Calculated properties

Calculations on Al2TeSe4 [I4/m] with HSE06 yield a calculated smallest direct gap of 2.638 eV.
Calculations on NaBeP [P-6m2] with PET-MAD-S 1.6 (machine-learned potential) yield a shear modulus (Hill average) of 41.53 GPa, a Young's modulus (Hill average) of 98.31 GPa, an elastic constant C11 of 186.3 GPa, an elastic constant C12 of 36.52 GPa, an elastic constant C13 of 2.55 GPa and an elastic constant C33 of 72.08 GPa.
Calculations on GaSc5N6 [P2/m] with r2SCAN yield a volume of 11 Å³/atom.
Calculations on RuIr5 [P4/mmm] with PBEsol yield a phonon-limited resistivity at 300 K of 6 μΩ cm.
With PBEsol, we obtain for Bi2HgInAs2 [Pm] (in the unit cell of CdHgBi2As2) (remark: without LO-TO splitting) a top optical phonon of 154 cm-1.
Calculations on LuLaH4 [P4/nmm] (periodic 2/2 multilayer) with PBEsol+SOC (remark: doubtful: it includes the strain energy of another functional's geometry) yield an energy of formation of -0.7 eV/atom.
With PBEsol, we obtain for Bi2O2Se [Immm] a mean electron mass of 0.30 m_e. In the lab, Bi2O2Se (body-centred tetragonal, I4/mmm) shows an electron mass of 0.14 m_e (single crystal, in the basal plane, 10 K, ARPES).
Calculations on Hf5Sc [P-62m] with HSE06 yield a density of states within about 0.4 eV of the Fermi level of 0.534 states/eV per atom and a highest zone-centre vibration of the computed cell of 219.5 cm⁻¹.
Calculations on Fe4SrBaP2As2 [Amm2] with r2SCAN yield an energy of formation of -0.6 eV/atom.
With PBEsol, we obtain for HgMg3Te2Se2 [Cmm2] an energy of formation of -0.8 eV/atom.
With rVV10, we obtain for monoclinic As2Te3 (-1.5% strain applied along the [001] axis) a volume of 30 Å³/atom. In experiments on unstrained As2Te3 (C2/m), the volume is 28.25 Å³/atom (diffraction).
Calculations on CaRbCsF4 [I4mm] with HSE06 yield a calculated band gap of 8.1 eV.